formula; space group; system; theory; remark; result; observed
BiSb3STe5; R3m; -; LAK; -; calculated band gap 0.3 eV; -
SrPbTi2O6; I4mm; -; MACE-MPA-0 (machine-learned potential); -; "elastic constant C11 279.9 GPa; elastic constant C12 75.42 GPa; elastic constant C13 71.92 GPa; elastic constant C33 79.39 GPa; elastic constant C44 -3.01 GPa"; -
HfZrNbN3; Imm2; uniaxial strain ∥ [100]: -1%; DFT-PBEsol; -; "density of states within about 0.2 eV of the Fermi level 0.321 states/eV per atom; energy relative to the unstrained cell 1.341 meV/atom; uniaxial stress, positive in tension -3.757 GPa"; -
BiSbTe2; P3m1; (0001) biaxial strain, ε = -1.2%; MACE-MPA-0+D3(BJ) (machine-learned potential); -; lowest optical phonon at the zone centre (negative if imaginary) 20.91 cm⁻¹; -
LaZrNO2; I2_12_12_1; -; DFT-PBEsol; -; volume 14 Å³/atom; -
MgLi2Sn; Fm-3m; -; DFT (LDA); without LO-TO splitting; highest zone-center phonon 347 cm-1; -
MnNiP; P-62m; -; DFT-PBEsol; -; volume 11 Å³/atom; -
ordered AlP0.5As0.5; P-4m2; uniaxial strain ∥ [110]: +1%; MACE-MPA-0 (machine-learned potential); -; "energy relative to the unstrained cell 0.484 meV/atom; uniaxial stress, positive in tension 0.715 GPa"; -
Zr5Al2C3; R-3m; (11-20) biaxial strain, ε = -1.6%; DFT-PBEsol; -; "density of states within about 0.2 eV of the Fermi level 0.313 states/eV per atom; energy relative to the unstrained cell 8.192 meV/atom; mean in-plane stress, positive in tension -5.188 GPa"; -
Cs6Cl5Br; Cmmm; -; DFT-PBEsol; -; "lattice constant a 8.196 Å; lattice constant b 24.59 Å; lattice constant c 4.097 Å; density 4.242 g/cm³; mean distance to the nearest neighbour 3.532 Å"; -
glaserite-type K3NaSe2O8; P-3m1; uniaxial strain ∥ [1-100]: +1.5%; DFT-r2SCAN; -; "energy relative to the unstrained cell 0.569 meV/atom; uniaxial stress, positive in tension 0.772 GPa"; -
ordered In0.5Ga0.5N; P6_3mc; 6 GPa; HSE06@PBE; -; calculated smallest direct gap 1.449 eV; In0.5Ga0.5N (alloy, wurtzite, P63mc): band gap = 1.75 eV (film, 295 K, optical absorption)
Ni2TiVO6; R3; -; PBE+U; -; magnetic moment 0.5 μB/atom; -
cubic barium titanate; Pm-3m; -; DFT-PBEsol; -; lowest optical phonon at the zone centre (negative if imaginary) -200.7 cm⁻¹; -
TiTaAl4; Imma; uniaxial strain ∥ [010]: +1.5%; DFT-PBEsol; -; volume 16 Å³/atom; -
Al6P5As; P3m1; +2% biaxial strain in the (0001) plane, other dimensions held; DFT-PBEsol; without LO-TO splitting; highest zone-center phonon 456 cm-1; -
niobium phosphide; P-6m2; -; PET-OMAD-S (machine-learned potential); -; volume 16 Å³/atom; -
Fe2Pt3Ni3; Cmmm; -; revPBE; -; "density of states within about 0.2 eV of the Fermi level 0.781 states/eV per atom; spin polarisation near the Fermi level -54.56 %; largest spin moment on one atom 3.168 μB"; -
KZn2BO3Cl2; R32; +1.6% biaxial strain in the (0001) plane; DFT-PBEsol; -; strain normal to the (0001) plane -2.190 %; -
Ti2Fe4SnC; P4/mmm; -; DFT (LDA); -; volume 11 Å³/atom; -
Co2NiAl; I4/mmm; applied [100]–[001] shear of +1.5%; DFT-PBEsol; -; "mean distance to the nearest neighbour 2.475 Å; shortest distance from Ni to its first shell of neighbours 2.474 Å; longest distance from Ni to its first shell of neighbours 2.513 Å"; -
Mn3NiF8; P-42m; -; DFT-PBEsol; -; largest spin moment on one atom 4.413 μB; -
CaCu2O2; I4_1/amd; (001) biaxial strain, ε = -1%; DFT-PBE; doubtful; mean in-plane stress, positive in tension -0.865 GPa; -
Ga2TiO5; C2/c; uniaxial strain ∥ [010]: +1.6%; DFT-PBE; -; "lattice constant a 10.06 Å; lattice constant b 5.110 Å; lattice constant c 7.030 Å; density 5.244 g/cm³; mean distance to the nearest neighbour 1.936 Å; shortest distance from O to its first shell of neighbours 1.883 Å"; -